Computed values

When BaAg<sub>2</sub>SnTeS<sub>3</sub> (No. 1) is calculated with r2SCAN+rVV10, the ⟨V<sub>Bader</sub>⟩(Ag) is 21.9 Å3, the ⟨V<sub>Bader</sub>⟩(Ba) is 27.3 Å3, the ⟨V<sub>Bader</sub>⟩(Sn) is 18.7 Å3, the ⟨V<sub>Bader</sub>⟩(Te) is 37.9 Å3 and the ⟨V<sub>Bader</sub>⟩(S) is 28.8 Å3.

We ran r2SCAN meta-GGA on FeSbSe (No. 14) and found that its single-crystal elastic constant C46 is -19.7 GPa.

When MnRuP (No. 62) is calculated with r2SCAN meta-GGA, the Bader partial charge averaged over Mn sites is 0.91 e, the Bader partial charge averaged over Ru sites is -0.31 e and the Bader partial charge averaged over P sites is -0.61 e.

We ran r2SCAN meta-GGA on Ba2Au4Zn3Bi (P-4m2) and found that its Ba 5p orbital occupancy per atom is 6.0, its occupied Ba 5p band centre relative to E<sub>F</sub> is -13.81 eV, its Au 5d orbital occupancy per atom is 9.8, its occupied Au 5d band centre relative to E<sub>F</sub> is -4.63 eV, its Zn 3d orbital occupancy per atom is 10 and its occupied Zn 3d band centre relative to E<sub>F</sub> is -7.43 eV.

When CsLaCuO<sub>3</sub> (No. 12) is calculated with r2SCAN+U, the distance to the convex hull is 10 meV per atom and the calculated density is 6.09 g/cm^3.

When Sc<sub>3</sub>Ru<sub>2</sub>In<sub>3</sub> (No. 189) is calculated with r2SCAN meta-GGA, the nearest-neighbour Sc–Ru distance is 2.77 Å and the nearest-neighbour Ru–In distance is 2.89 Å.

When Pd<sub>5</sub>GaAl<sub>2</sub> (No. 55) is calculated with r2SCAN meta-GGA, the Drude plasma energy ħΩ_p is 3.72 eV, the RMS Fermi velocity is 4.47 ×10⁵ m/s, the resistivity–mean free path product (ρλ) is 17.9 ×10⁻¹⁶ Ω m², the ω<sub>p</sub>,min is 3.51 eV, the largest principal plasma frequency is 4.02 eV and the resistivity × MFP along the best axis is 15.0 ×10⁻¹⁶ Ω m².

When SrCuInS<sub>3</sub> (No. 63) is calculated with r2SCAN shifted to the HSE06 gap, the theoretical optical absorption onset relative to E<sub>g</sub> is 0.16 eV, the photon energy at which the direct absorption coefficient reaches 10 μm⁻¹ is 2.56 eV, the linear absorption coefficient (direct transitions, 589 nm) is 3.7 per μm and the theoretical maximum power conversion efficiency of a 0.5 μm thick solar cell from direct absorption is 25.8 %.

We ran r2SCAN meta-GGA on Y<sub>2</sub>Cu<sub>2</sub>Al (No. 71) and found that its (ρλ)_max (worst transport axis) is 18.6 ×10⁻¹⁶ Ω m² and its spin polarization of the current is -7 %.

When the samarium dysprosium nitride Sm5DyN6 (C2/m) is calculated with HSE06 hybrid DFT (remark: 4f levels left out), the theoretical VBM–CBM gap is 0.7 eV.

We ran r2SCAN meta-GGA on Ba8Rh3RuO16 (I4/mmm) and found that its formation enthalpy is -2.2 eV per atom.

When InTeSe (No. 14) is calculated with r2SCAN+rVV10, the Bader partial charge averaged over In sites is 0.93 e, the Bader partial charge averaged over Te sites is -0.45 e and the Bader partial charge averaged over Se sites is -0.48 e.

When Cs<sub>4</sub>U(SCN)<sub>8</sub> (No. 85) is calculated with r2SCAN+rVV10, the C 2p orbital occupancy per atom is 2.1, the DOS-weighted average of E − E<sub>VBM</sub> over occupied C 2p states is -4.98 eV, the N 2p orbital occupancy per atom is 3.6, the DOS-weighted average of E − E<sub>VBM</sub> over occupied N 2p states is -4.35 eV, the S 3p orbital occupancy per atom is 4.3 and the DOS-weighted average of E − E<sub>VBM</sub> over occupied S 3p states is -2.84 eV.

When AlTaO4 (C2/m) is measured, the volume is 11.73 Å³/atom (diffraction). We ran r2SCAN meta-GGA on AlTaO<sub>4</sub> (No. 14) and found that its mean atomic volume is 10 Å3/atom.

When HfTi3In3 (P63/m) is calculated with r2SCAN meta-GGA, the ⟨V<sub>Bader</sub>⟩(Hf) is 19.0 Å3, the ⟨V<sub>Bader</sub>⟩(Ti) is 15.2 Å3 and the ⟨V<sub>Bader</sub>⟩(In) is 24.7 Å3.

When Sr<sub>2</sub>Zn<sub>2</sub>In (No. 15) is calculated with r2SCAN meta-GGA, the compression modulus is 36 GPa.